[r²SCAN+D3(BJ)] InTeI (P2₁/c, #14): volume = 36.5 Å³/atom; vs observed: volume = 38.96 Å³/atom (diffraction)
[DFT (PBEsol)] zinc-blende NiO: volume = 10.6 Å³/atom; vs observed: NiO (Fm-3m): volume = 9.12 Å³/atom (diffraction)
[PET-MAD-S 1.6 (machine-learned potential)] Ge₄S₇Se (R3m, #160): volume = 19.9 Å³/atom
[MACE-MPA-0 (machine-learned potential)] La₂MgMoO₆ (R3̄, #148): volume = 13.0 Å³/atom
[PET-OMat-S (machine-learned potential)] ScZnAlO₄ (R3m, #160), -2.4% biaxial strain in the (0001) plane: volume = 10.8 Å³/atom
[MACE-MPA-0 (machine-learned potential)] Nb₄Zn₃Al₆Si₃ (Pmm2, #25), +2% biaxial strain in the (010) plane: volume = 15.3 Å³/atom
[r2SCAN meta-GGA] wurtzite GaP (P63mc), -0.75% biaxial strain in the (0001) plane: volume = 20.0 Å³/atom; vs observed: unstrained GaP (F-43m): volume = 20.24 Å³/atom (diffraction)
[DFT (PBE)] Sc₃AlN₄ (Cmmm, #65): volume = 10.8 Å³/atom
[r2SCAN meta-GGA] LaPb₂NbO₆ (P4/mmm, #123): volume = 16.2 Å³/atom
[rev-vdW-DF2] Au₄C₂Ge (R3m, #160): volume = 16.0 Å³/atom
[DFT (PBEsol)] Ni6BSi2 (P-62m), +0.8% biaxial strain in the (10-10) plane: volume = 10.1 Å³/atom; vs observed: unstrained Ni6BSi2 (P-62m): volume = 10.38 Å³/atom (diffraction)
[DFT-LDA] rock-salt HgS (Fm-3m): volume = 19.8 Å³/atom; vs observed: HgS (F-43m): volume = 25.05 Å³/atom (diffraction)
[PET-OMat-S+D3(BJ) (machine-learned potential)] TaSbO₅ (I4mm, #107): volume = 18.7 Å³/atom
[PET-OMat-S+D3(BJ) (machine-learned potential)] AlTaO₄ (P4̄m2, #115), at 8 GPa: volume = 9.5 Å³/atom; vs observed: AlTaO4 (C2/m) at ambient pressure: volume = 11.73 Å³/atom (diffraction)
[SevenNet-0 (machine-learned potential)] Mg₃Cd₅O₈ (Pm, #6): volume = 15.2 Å³/atom
[DFT (PBE)] Na₂WO₄ (Fd3̄m, #227): volume = 14.0 Å³/atom; vs observed: volume = 13.59 Å³/atom (298 K, diffraction)
[DFT (PBEsol)] Fe₄Co₃Pt (P4/mmm, #123): volume = 11.7 Å³/atom
[rSCAN] CrFePtPd (Pmm2): volume = 14.2 Å³/atom
[DFT (PBEsol)] ZnAg7 (Pmm2): volume = 16.3 Å³/atom
[DFT (PBEsol)] paratellurite (TeO₂), -3.6% uniaxial strain along [110]: volume = 13.9 Å³/atom; vs observed: unstrained TeO2 (P41212): volume = 14.70 Å³/atom (diffraction)
[DFT (PBE)] EuPbTe2 (R-3m), +1.6% uniaxial strain along [0001]: volume = 35.8 Å³/atom
[MACE-MPA-0 (machine-learned potential)] TiSi2C2Sn (P3m1): volume = 15.5 Å³/atom
[PBE+D3(BJ)] B₂NP (P6̄m2, #187), at 2 GPa: volume = 12.3 Å³/atom
[DFT (PBEsol)] InBAlN₃ (P3m1, #156): volume = 10.5 Å³/atom
[DFT (PBEsol)] CdVAsO₆ (P1̄, #2): volume = 11.6 Å³/atom
[DFT (PBE)] BaSrTi₂O₆ (Fm3̄m, #225), +0.8% uniaxial strain along [001]: volume = 12.7 Å³/atom
[DFT (PBE)] BaSrHf₂O₆ (P4/mmm, #123), at 6 GPa: volume = 14.0 Å³/atom
[DFT (PBEsol)] KNaBi₂Hf₄O₁₂ (Pmm2, #25): volume = 13.8 Å³/atom
[DFT (PBEsol)] CdPbSTe (R3m, #160): volume = 26.2 Å³/atom
[SevenNet-l3i5 (machine-learned potential)] WTiCN (P3̄m1, #164), +1.5% biaxial strain in the (0001) plane: volume = 10.4 Å³/atom
[DFT (PBE)] CdSnN₂ (P3m1, #156): volume = 16.4 Å³/atom
[PBE+D3(BJ)] CuSbS₂ (Pnma, #62): volume = 20.1 Å³/atom; vs observed: volume = 20.70 Å³/atom (diffraction)